With PBEsol, we obtain for the (001) face of rock-salt HfN (11.2 Å slab) a workfunction of 2.3 eV. Experiment gives HfN (Fm-3m) a work function of 3.7 eV.

Calculations on In(Ge) (site 1 of 2) in Ge2 Se1 Sn1 Te2 in Cm, monoclinic (substituted fraction x = 1/8) with r2SCAN yield an a of 7.346 Å, a b of 4.191 Å, a c-axis lattice parameter of 10.99 Å, an average of the 6 shortest interatomic distances from the doping site of 3.103 Å and a lattice volume change on a per-atom basis of -0.613 %.

Calculations on the (110) face of NaCl-type CaSe (8.3 Å slab) with LDA yield an E_surf of 1.0 J/m^2.

Calculations on the (11-20) face of wurtzite GaP in P6_3mc, hexagonal (3.8 Å slab) with HSE06@PBE yield a computed band gap of 2.7 eV. In experiments on GaP (P63mc), the band gap is 2.19 eV (nanostructure, film, 10 K, photoluminescence excitation).

With WC, we obtain for the (11-20) face of Co1 Cu1 in P-6m2, hexagonal (4.9 Å slab) a workfunction of 4.3 eV.

With HSE06, we obtain for Br3 Cs2 I3 S1 in R3m, rhombohedral a computed band gap of 1.7 eV.

With LDA, we obtain for the (100) face of Ir1 O2 in P4_2/mnm, tetragonal (6.8 Å slab) a computed band gap of 0.0 eV. In experiments on bulk Ir1 O2 (rutile, P42/mnm), the band gap is 0 eV (metallic, no gap).

Calculations on an atomically thin sheet of In2 S1 Se2 in Cm, monoclinic (1 monolayer) with LDA (remark: doubtful) yield an electron affinity (EA) of 5.5 eV.